Computed values

1. PbSnAs2 in R3m, No. 160, +1.6% biaxial strain in the (0001) plane: PBE+D3(BJ) lattice constant a 4.241 Å, lattice constant c 26.46 Å, density 5.751 g/cm³, mean distance to the nearest neighbour 2.679 Å, shortest distance from Sn to its first shell of neighbours 2.601 Å, longest distance from Sn to its first shell of neighbours 2.709 Å
2. Ca2CdGe in Fmmm, No. 69, -1% uniaxial strain along [001]: PBE lattice constant a 8.005 Å, lattice constant b 10.16 Å, lattice constant c 10.09 Å, density 4.292 g/cm³, mean distance to the nearest neighbour 3.170 Å, shortest distance from Ge to its first shell of neighbours 3.139 Å
3. SrMn2As2 in P-3m1, No. 164: PBEsol lattice constant a 4.122 Å, lattice constant c 7.184 Å, density 5.456 g/cm³, mean distance to the nearest neighbour 2.529 Å; vs experiment: a = 4.296, c = 7.3 Å (trigonal CaAl2Si2-type, 300 K, hexagonal setting, powder XRD Rietveld)
4. NiCuAl3 in P3m1: PBEsol lattice constant a 4.062 Å, lattice constant c 4.885 Å, density 4.833 g/cm³, mean distance to the nearest neighbour 2.425 Å, shortest distance from Ni to its first shell of neighbours 2.406 Å, longest distance from Ni to its first shell of neighbours 2.744 Å
5. PbSi4C2Ge3 in R3m, +1.2% biaxial strain in the (0001) plane: rev-vdW-DF2 lattice constant a 3.347 Å, lattice constant c 55.38 Å, density 5.206 g/cm³, mean distance to the nearest neighbour 2.175 Å, shortest distance from Pb to its first shell of neighbours 2.552 Å, longest distance from Pb to its first shell of neighbours 2.552 Å
6. Ni2GeSi in Pmc21, No. 26, -0.5% biaxial strain in the (100) plane: PBE lattice constant a 3.469 Å, lattice constant b 5.706 Å, lattice constant c 5.229 Å, density 6.999 g/cm³, mean distance to the nearest neighbour 2.316 Å, shortest distance from Si to its first shell of neighbours 2.288 Å
7. diplatinum silicide (Pt2Si) in I4/mmm, No. 139, +1.6% biaxial strain in the (110) plane: PBE lattice constant a 3.984 Å, lattice constant c 6.116 Å, density 14.31 g/cm³, mean distance to the nearest neighbour 2.511 Å, shortest distance from Si to its first shell of neighbours 2.511 Å, longest distance from Si to its first shell of neighbours 2.511 Å; vs experiment: unstrained Pt2Si (I4/mmm): density 16.268 g/cm³ (X-ray); unstrained Pt2Si (I4/mmm): a = 3.948, c = 5.963 Å (diffraction)
8. BaSrTi2O6 in Fm-3m, -1.5% uniaxial strain along [111]: PBEsol lattice constant a 7.844 Å, density 5.736 g/cm³, mean distance to the nearest neighbour 2.120 Å, shortest distance from Ba to its first shell of neighbours 2.756 Å, longest distance from Ba to its first shell of neighbours 2.790 Å, mean transverse strain 0.354 %
9. TaWS2Se2 in P3m1, -2.4% biaxial strain in the (0001) plane: PBE+D3(BJ) lattice constant a 3.211 Å, lattice constant c 12.44 Å, density 8.776 g/cm³, mean distance to the nearest neighbour 2.465 Å, shortest distance from S to its first shell of neighbours 2.409 Å, longest distance from S to its first shell of neighbours 2.435 Å
10. Ti3Ta5C4 in P3m1, No. 156: PBE lattice constant a 3.077 Å, lattice constant c 19.80 Å, density 11.21 g/cm³, mean distance to the nearest neighbour 2.294 Å
11. InAlPSb in R3m, No. 160, +1% biaxial strain in the (0001) plane: r2SCAN lattice constant a 4.319 Å, lattice constant c 20.72 Å, density 4.383 g/cm³, mean distance to the nearest neighbour 2.499 Å, shortest distance from P to its first shell of neighbours 2.360 Å, longest distance from P to its first shell of neighbours 2.619 Å
12. ilmenite-type zinc metagermanate: PBEsol lattice constant a 4.982 Å, lattice constant c 13.83 Å, density 6.235 g/cm³, mean distance to the nearest neighbour 1.903 Å; vs experiment: a = 4.957, c = 13.86 Å (ilmenite type, high-pressure phase)
13. Sc2InN3 in C2/m, No. 12: PBEsol lattice constant a 10.56 Å, lattice constant b 3.221 Å, lattice constant c 9.077 Å, density 5.859 g/cm³, mean distance to the nearest neighbour 2.230 Å, β of the conventional cell 115.0 °
14. ZrV2N3 in P-3m1, No. 164: PBEsol lattice constant a 3.012 Å, lattice constant c 7.274 Å, density 6.833 g/cm³, mean distance to the nearest neighbour 2.093 Å
15. IrMoO5 in Amm2, No. 38, -0.8% biaxial strain in the (001) plane: PBEsol lattice constant a 3.725 Å, lattice constant b 3.873 Å, lattice constant c 12.38 Å, density 6.844 g/cm³, mean distance to the nearest neighbour 1.873 Å, shortest distance from Ir to its first shell of neighbours 1.862 Å
16. HfPtS4 in P2/m, No. 10, -1.2% biaxial strain in the (100) plane: rev-vdW-DF2 lattice constant a 5.801 Å, lattice constant b 3.560 Å, lattice constant c 5.825 Å, density 6.933 g/cm³, mean distance to the nearest neighbour 2.447 Å, shortest distance from Hf to its first shell of neighbours 2.529 Å
17. cubic K2SiF6 in Fm-3m: PBE lattice constant a 8.261 Å, density 2.595 g/cm³, mean distance to the nearest neighbour 1.992 Å, shortest distance from Si to its first shell of neighbours 1.720 Å, longest distance from Si to its first shell of neighbours 1.720 Å; vs experiment: a = 8.133 Å (299 K, powder X-ray diffractometer), density 2.668 g/cm³ (hieratite, measured specific gravity)
18. Ga4PAs2Sb in R3m, No. 160, +1% biaxial strain in the (0001) plane: PBEsol lattice constant a 4.086 Å, lattice constant c 39.50 Å, density 5.072 g/cm³, mean distance to the nearest neighbour 2.447 Å, shortest distance from P to its first shell of neighbours 2.346 Å, longest distance from P to its first shell of neighbours 2.456 Å
19. CsMnO2 in Cmce: PBE+U lattice constant a 6.111 Å, lattice constant b 13.09 Å, lattice constant c 8.394 Å
20. Nb6InPb in Pm-3: PBEsol lattice constant a 5.276 Å, density 9.943 g/cm³, mean distance to the nearest neighbour 2.705 Å, shortest distance from In to its first shell of neighbours 2.946 Å, longest distance from In to its first shell of neighbours 2.946 Å
21. Cr2FeRuN in P4/mmm, No. 123, -1% biaxial strain in the (110) plane: PBEsol lattice constant a 3.761 Å, lattice constant c 3.623 Å, density 8.908 g/cm³, mean distance to the nearest neighbour 1.999 Å, shortest distance from N to its first shell of neighbours 1.811 Å, longest distance from N to its first shell of neighbours 1.881 Å
22. silver monoxide (AgO) in P42/mmc, No. 131: PBEsol lattice constant a 3.222 Å, lattice constant c 5.489 Å, density 7.221 g/cm³, mean distance to the nearest neighbour 2.116 Å; vs experiment: AgO (P21/c): density 7.5 g/cm³ (298 K)
23. Ca3AsSb in Pmm2, No. 25: PBE lattice constant a 4.793 Å, lattice constant b 5.288 Å, lattice constant c 7.237 Å, density 2.869 g/cm³, mean distance to the nearest neighbour 3.005 Å, shortest distance from As to its first shell of neighbours 2.947 Å
24. Ta3Ru2Rh2Co5 in Pmm2, No. 25, +3% biaxial strain in the (001) plane: PBE lattice constant a 3.877 Å, lattice constant b 3.883 Å, lattice constant c 10.89 Å, density 12.61 g/cm³, mean distance to the nearest neighbour 2.644 Å, shortest distance from Rh to its first shell of neighbours 2.647 Å
25. berndtite (tin(IV) sulfide) in P-3m1, No. 164, +0.8% biaxial strain in the (0001) plane: PBE+D3(BJ) lattice constant a 3.697 Å, lattice constant c 5.757 Å, density 4.456 g/cm³, mean distance to the nearest neighbour 2.590 Å, shortest distance from S to its first shell of neighbours 2.590 Å, longest distance from S to its first shell of neighbours 2.590 Å; vs experiment: unstrained SnS2 (CdI2 type, P-3m1): a = 3.639, c = 5.884 Å; unstrained SnS2 (P-3m1): density 4.49 g/cm³
26. L10 iron platinum in P4/mmm, No. 123, at 5 GPa: PBE lattice constant a 2.705 Å, lattice constant c 3.737 Å, density 15.24 g/cm³, mean distance to the nearest neighbour 2.674 Å, shortest distance from Fe to its first shell of neighbours 2.674 Å, longest distance from Fe to its first shell of neighbours 2.705 Å; vs experiment: FePt (CuAu type (L1_0), P4/mmm) at ambient pressure: a = 2.719, c = 3.722 Å (primitive tetragonal cell, c/a = 1.369); FePt (tetraferroplatinum, tetragonal, P4/mmm) at ambient pressure: density 15.16 g/cm³
27. AlB3N4 in P-6m2, No. 187: PBE+D3(BJ) lattice constant a 2.705 Å, lattice constant c 13.55 Å, density 2.233 g/cm³, mean distance to the nearest neighbour 1.562 Å
28. DyMn16Ir12 in R3m, No. 160: PBE lattice constant a 13.38 Å, lattice constant c 8.251 Å
29. LaYC2I2 in Cm: PBE+D3(BJ) lattice constant a 7.386 Å, lattice constant b 3.969 Å, lattice constant c 10.55 Å, density 5.441 g/cm³, mean distance to the nearest neighbour 2.301 Å, β of the conventional cell 93.55 °
30. CaPbO2 in Pmma, No. 51: PBEsol lattice constant a 4.867 Å, lattice constant b 4.940 Å, lattice constant c 5.275 Å, density 7.314 g/cm³, mean distance to the nearest neighbour 2.319 Å
31. Ge3Si13 in Cm, No. 8, -0.8% biaxial strain in the (001) plane: PBE lattice constant a 12.85 Å, lattice constant b 3.878 Å, lattice constant c 13.58 Å, density 2.903 g/cm³, mean distance to the nearest neighbour 2.368 Å, shortest distance from Ge to its first shell of neighbours 2.404 Å
32. Sn4PtSe10 in P-3m1, No. 164, +2% uniaxial strain along [11-20]: r2SCAN+rVV10 lattice constant a 3.813 Å, lattice constant c 29.96 Å, density 6.347 g/cm³, mean distance to the nearest neighbour 2.667 Å, shortest distance from Pt to its first shell of neighbours 2.529 Å, longest distance from Pt to its first shell of neighbours 2.547 Å